DFT-LDA predicts that rock-salt InAs in Fm-3m (at 2 GPa) has a volume of 21.3 Å³ per atom. Experimentally, InAs (F-43m) at ambient pressure has a volume of 27.79 Å³/atom (diffraction).
r2SCAN+D3(BJ)-ATM gives C6H8FNTe2 in P41 a volume of 11.7 Å³ per atom.
GFN1-xTB (tight binding) predicts that GeBi2Te4 in R-3m (R-3m order with 40% unlike pairs) has a volume of 28.1 Å³ per atom. Experiment gives GeBi2Te4 (R-3m) a volume of 29.61 Å³/atom (diffraction).
DFT (r2SCAN) predicts that Sn3Ge12C in P3m1 has a volume of 23.7 Å³ per atom.
PET-OMat-S (machine-learned potential) gives alpha-CTa2 in P-3m1 (at 7.5 GPa) a volume of 13.5 Å³ per atom. In experiments on CTa2 (P-3m1) at ambient pressure, the volume is 13.77 Å³/atom (293 K, diffraction).
DFT (r2SCAN) gives Ni13Co2 in C2/m a volume of 10.5 Å³ per atom.
DFT-LDA gives In2Al2NAs3 in P-4m2 a volume of 21.6 Å³ per atom.
MACE-MPA-0 (machine-learned potential) predicts that Sr3Cu2O5 in Immm has a volume of 14.4 Å³ per atom.
DFT (r2SCAN) predicts that B2 TiRu in Pm-3m has a volume of 14.5 Å³ per atom. As measured, it has a volume of 14.47 Å³/atom (diffraction).
MS2 predicts that SrNbNO2 in P4mm has a volume of 14.1 Å³ per atom.
rVV10 gives AtIBr2 in Cmc21 (at 2 GPa) a volume of 35.1 Å³ per atom.
HISS gives A15 Nb3Sn in Pm-3n (+1.6% uniaxial strain along [001]) a volume of 18.4 Å³ per atom. Experimentally, unstrained Nb3Sn (Pm-3n) has a volume of 18.64 Å³/atom (diffraction).
hybrid DFT (HSE06) predicts that Ca2LaPt2PdPb3 in Amm2 has a volume of 23.9 Å³ per atom.
PET-OMat-S (machine-learned potential) gives YCrCo6 in P4/mmm a volume of 12.4 Å³ per atom.
DFT (PBEsol) gives ZrRhGa in P-6m2 a volume of 16.4 Å³ per atom.
rVV10 gives C3H5NSe2 in P-1 a volume of 12.8 Å³ per atom.
HSE06+D3(BJ) gives C12H10Cl2HgN2O4 in P-1 a volume of 11.2 Å³ per atom. Experimentally, it has a volume of 11.63 Å³/atom (298 K, diffraction).
MACE-MPA-0 (machine-learned potential) predicts that Mn2RuIn in F-43m has a volume of 15.5 Å³ per atom.
TM predicts that L12 Pd3Sn in Pm-3m (-1% biaxial strain in the (001) plane) has a volume of 15.7 Å³ per atom. As measured, unstrained Pd3Sn (Pm-3m) has a volume of 15.71 Å³/atom (diffraction).
HSE06+D3(BJ) gives C2H5N7O4 in P21/c a volume of 9.6 Å³ per atom. Experiment gives C2H5N7O4 (P21/c) a volume of 9.37 Å³/atom (153 K, diffraction).
r2SCAN+D3(BJ) gives MgSiO3 post-perovskite a volume of 8.0 Å³ per atom. In the lab, MgSiO3 (Pbca) shows a volume of 10.41 Å³/atom (diffraction).
DFT (r2SCAN) predicts that ordered HfCuGe0.5Si0.5As in P-4m2 has a volume of 16.1 Å³ per atom.
DFT (r2SCAN) predicts that ordered Cd0.5Zn0.5Te in P3m1 has a volume of 31.9 Å³ per atom.
DFT (r2SCAN) predicts that Li2ZnSiTe4 in I-4 has a volume of 29.3 Å³ per atom.
MACE-MPA-0 (machine-learned potential) gives HfPd2In in P4/mmm (+1.6% biaxial strain in the (001) plane) a volume of 18.7 Å³ per atom.
DFT (PBEsol) predicts that ordered Rb0.5Li0.5HBrCl in C2 (C2 order with 44% unlike pairs) has a volume of 24.8 Å³ per atom.
DFT (PBEsol) predicts that Ba3Zn6Al3SiGe2 in C2 has a volume of 20.9 Å³ per atom.
PET-MAD-S 1.6 (machine-learned potential) gives Sr2Cu3O5 in Immm (-2.25% biaxial strain in the (001) plane) a volume of 12.0 Å³ per atom.
OFR2 predicts that ZrIn3 in I4/mmm has a volume of 21.9 Å³ per atom.
hybrid DFT (HSE06) gives BaGeS2O8 in R-3m a volume of 13.1 Å³ per atom.
DFT (PBEsol) gives Rh3Co13 in Cmm2 (+1% biaxial strain in the (010) plane) a volume of 11.2 Å³ per atom.
DFT (PBEsol) predicts that GeHfO3 in Pm-3m (at 12 GPa) has a volume of 12.7 Å³ per atom.